Computed values

crystal  space group  case  experiment  theory  remark  result
(101̄0) GaCaSiH surface  P3m1, trigonal  -  -  r²SCAN+rVV10  -  surface formation energy 1.0 J m⁻²
ZrNF  P4/nmm, tetragonal  -  -  HSE06+D3  -  calculated band gap 0.1 eV
500 °C-annealed ZnS with a ZnSe content of 15% and sodium doping of 10^17 cm⁻³ (growth conditions: 1000 °C, anion share 1, 10^−1 bar hydrogen)  -  -  -  Ours   (r²SCAN)  hydrogen from H2 or its compound with the anion, whichever gives it the lower chemical potential  log10 of the p-type carrier density in 1/cm³ 17.15; thermodynamic supersaturation -0.499 eV
PbGa₂Pt₂  P6₃/mmc, hexagonal  -  -  r2SCAN  -  ΔEf -0.5 eV per atom
CsCl-type BeRh  -  -  -  r2SCAN  -  total magnetic moment per atom 0.0 μB per atom
CaLa2Ir2  Cmmm  -  -  r²SCAN+rVV10  -  total magnetic moment per atom 0.1 μB per atom
Mg3Ti2O5  P-3m1  -  -  r2SCAN  -  compression modulus 200 GPa
(21̄1̄1) Ag₇Pd₂ surface  P3̄1m, trigonal  -  -  PET-MAD, on a structure that it relaxed and DFT didn't  -  O adsorption energy from a machine-learned potential (structure relaxed with the same potential) 1.42 eV; energy of adsorption of OOH from a machine-learning force field (MLFF) at the MLFF-relaxed geometry 3.63 eV; adsorption energy difference E_ads(O) − E_ads(OOH) from MLIP relaxations -2.20 eV
InLu₃Te₅  P2₁/m, monoclinic  -  -  r²SCAN+rVV10  -  cell volume per atom 33 Å³ per atom
HgS2O7  C2/c  (010) surface  -  r²SCAN+rVV10  -  semilocal ionisation potential IP = E_vac − EV 9.11 eV; electron affinity Eea calculated with a semilocal XC functional 6.36 eV
Ni₈YCa₂Sr  R3m, rhombohedral  -  -  r2SCAN  -  ρ 6.52 g cm⁻³; signed distance to the hull of all other phases (positive above) 72 meV/atom; cohesive energy per atom 4.07 eV per atom; D(EF) 0.96 per eV per atom
RbPa2As3  P-3m1  (0001) surface  -  PBE  -  surface formation energy 0.4 J m⁻²
BaNa₂RbH₅  P4/mmm, tetragonal  -  -  the learned potential PET-MAD, at its own relaxed structure and not DFT's  -  MLIP-relaxed volume 19.17 Å³ per atom; MLIP formation energy (MLIP-relaxed structures) -0.395 eV per atom; MLIP energy above competing phases (MLIP-relaxed structures) 8 meV/atom
TiInSBr₅  P1̄, triclinic  -  -  r²SCAN+rVV10  -  ρ 4.32 g cm⁻³; signed distance to the hull of all other phases (positive above) 19 meV/atom; cohesive energy per atom 3.44 eV per atom
WTa  P4/nmm, tetragonal  -  -  PBE  -  total magnetic moment per atom 0.0 μB per atom
Ru: the Ru(0001) surface with 1 Cl, 1 O and 2 H added, structure 08bd7f  -  -  -  r2SCAN  -  energy relative to the starting structure -0.18 eV
MgCaSi₂O₆  P1, triclinic  -  MgCaSi2O6 (diopside, C2/c): formation enthalpy = -3200.6 kJ/mol (298 K)  r2SCAN  -  ΔEf -3.1 eV per atom
(110) AlRuY₂ surface  Fm3̄m, cubic  -  -  r2SCAN  -  surface formation energy 1.0 J m⁻²
MoS2: monolayer MoS2 with 1 C and 1 H added, and 3 S removed, structure 4b0245  -  -  -  Ours   (PBEsol)  -  energy relative to the starting structure -0.08 eV
NaGe₃P₃  Pmc2₁, orthorhombic  point defect Hᵢ  -  r²SCAN, against HSE06's band edges  -  ionization energy of the deepest defect level, measured from the nearer band edge 0.49 eV; interstitial hydrogen donor depth EC − ED 0.49 eV; defect acceptor level above the valence band edge 1.32 eV
RhLaSi  P2₁3, cubic  -  band gap = 0 eV (cubic, a metal, no gap)  PBEsol  -  calculated band gap 0.0 eV
Fe₂P  P6̄2m, hexagonal  -  saturation moment per atom = 0.9567 μB (hexagonal Fe2P type, magnetisation)  r2SCAN  -  total magnetic moment per atom 1.0 μB per atom
CeBaN₂  R3̄m, rhombohedral  -  -  r2SCAN  -  total magnetic moment per atom 0.0 μB per atom
Cl–Si(O)–NH–Si–Cl dimers at +1% strain  -  -  -  PBE  -  steric and strain contribution to the energy 0.82 eV per dimer; electron removal energy 5.24 eV
0.7 µm of Al3InAsP3, doped to 1e15 cm⁻³  -  -  -  VASP (mBJ)  an upper limit  common logarithm of the tunnelling current at the onset of breakdown -20 A/cm²
BiAuPd₆  Fm3̄m, cubic  -  -  r²SCAN+rVV10  -  ρ 13.51 g cm⁻³; signed distance to the hull of all other phases (positive above) -14 meV/atom; cohesive energy per atom 4.32 eV per atom; D(EF) 0.57 per eV per atom
H|Si2|H at +0.7% strain with 8.5×10¹² electrons per cm²  -  -  -  Ours   (LDA, charged gate)  -  energy-gap Stark shift -5 meV; VG 1.37 V; capacitance-equivalent SiO₂ thickness 1.70 nm
Ag on Ag(100) at +2% strain, at 250 K and 0.05 ML/s  -  -  -  PBE barriers and bonds in kinetic Monte Carlo  -  log₁₀ of the island number density in cm⁻² 12.93; uncoated seed fraction at a nominal thickness of 1 ML 6.15 %
Au on Pd(100), at 280 K and 0.001 ML/s  -  -  -  VASP (PBE)  -  diffusion barrier on the terrace 0.601 eV; total barrier for downward step crossing 0.497 eV; log₁₀ of the island number density in cm⁻² 12.60; uncoated seed fraction at a nominal thickness of 1 ML 2.82 %; proportion of atoms substituted into the seed layer by exchange 0.0 %
tetragonal BiLaOS₂  -  -  -  r²SCAN+rVV10  -  ΔEf -2.0 eV per atom
Sn₂Al₂Ba  I4/mmm, tetragonal  -  -  r2SCAN  -  cell volume per atom 29 Å³ per atom
SnPbF₈  P4/mmm, tetragonal  -  -  r²SCAN+rVV10  -  ρ 5.92 g cm⁻³; signed distance to the hull of all other phases (positive above) 33 meV/atom; cohesive energy per atom 3.72 eV per atom